Experiment gives LaGaO3 (Pnma) a volume of 11.78 Å³/atom (diffraction).
Task: estimate the CHGNet 0.3.0+D3(BJ) (machine-learned potential) result for orthorhombic LaGaO3 (space group Pnma, no. 62).
Answer: average volume per atom 12.0 Å^3/atom